Simulation summary

formula, space group, system, method, remark, result, lab value
rutile TiO2, P42/mnm, +0.5% biaxial strain in the (001) plane, MACE-MPA-0 (machine-learned potential), -, "energy relative to the unstrained cell 0.538 meV/atom; mean in-plane stress, positive in tension 1.601 GPa", -
ordered Hg0.5Zn0.5Se, P3m1, -, DFT (PBEsol), -, density 6.896 g/cm³; mean distance to the nearest neighbour 2.500 Å; lattice constant a 4.140 Å; lattice constant c 6.879 Å; mean distance from the Se site to its 4 nearest neighbours 2.555 Å, -
WNbSi4, I41/amd, -, MACE-MPA-0 (machine-learned potential), -, volume 13.9 Å³/atom, -
Ga4Ge, R-3m, -, MACE-MPA-0 (machine-learned potential), without LO-TO splitting, highest zone-center phonon 288 cm-1, -
Rb2MgNiF6, R-3m, -, r2SCAN meta-GGA, -, largest spin moment on one atom 1.760 μB, -
EuSiN2, P3m1, -, DFT (PBEsol), -, magnetic moment 1.74 μB/atom, -
MoCu intermetallic, P4/nmm, -, r2SCAN meta-GGA, -, volume 13.9 Å³/atom, -
Lu2Ge2O5, P-3m1, at 1.5 GPa, DFT (PBE), doubtful, volume 14.3 Å³/atom, -
WTeMo2O12, P4, "biaxial ε_∥ = -2.25%, (100) plane", DFT (PBEsol), doubtful, electron effective mass 0.22 m_e, -
Pt2TiCu9 intermetallic, P4/mmm, -, DFT (PBEsol), -, volume 12.5 Å³/atom, -
scandium indium gallium oxide ScInGa2O6, R3, at 12 GPa, AM05, -, calculated smallest direct gap 3.385 eV, -
IrCo2Ni, P3m1, -, PET-OMat-S (machine-learned potential), -, lowest optical phonon at the zone centre (negative if imaginary) 46.61 cm⁻¹, -
thallium gallium titanium sulfide TlGaTi2S6, Pmm2, -, RPBE, doubtful: the gap is so narrow that the bands may be inverted, electron effective mass 0.84 m_e, -
ScNbCS, R3m, -, r2SCAN meta-GGA, -, volume 14.4 Å³/atom, -
potassium cadmium phosphide K4CdP2, R-3m, "+1.6% [11-20] uniaxial strain, lateral dimensions fixed", r2SCAN meta-GGA, -, "energy relative to the unstrained cell 0.894 meV/atom; uniaxial stress, positive in tension 0.486 GPa", -
W2MoReSe8, Pmm2, -, rev-vdW-DF2, -, density of states within about 0.4 eV of the Fermi level 0.227 states/eV per atom, -
NbNBr, Cmmm, -, DFT (PBE), -, density of states within about 0.2 eV of the Fermi level 0.499 states/eV per atom, -
gold copper germanide AuCu3Ge4, P2/m, +1.5% axial strain in the [100] direction, DFT (PBEsol), -, calculated band gap 0.00 eV, -
FeCo2Ni, P4/mmm, +3.6% biaxial strain in the (001) plane, DFT-LDA, -, calculated band gap 0.00 eV, -
krieselite (Al2GeO4F2), -, -, r2SCAN meta-GGA, -, volume 10.1 Å³/atom, "volume = 10.11 Å³/atom (302 K, diffraction)"
TiZr2Al intermetallic, R-3m, +0.8% axial strain in the [11-20] direction, EAM (force field), -, volume 20.5 Å³/atom, -
ordered LiBr0.5I0.5, R3m, -, r2SCAN+rVV10, doubtful: it includes the strain energy of another functional's geometry, formation energy -1.73 eV/atom, -
Sn4SSeTe2, Pm, -, DFT-LDA, -, hole mass (harmonic mean over directions) 0.178 m_e, -
PtGeSSe, P4mm, -, revPBE, -, density of states within about 0.4 eV of the Fermi level 0.375 states/eV per atom, -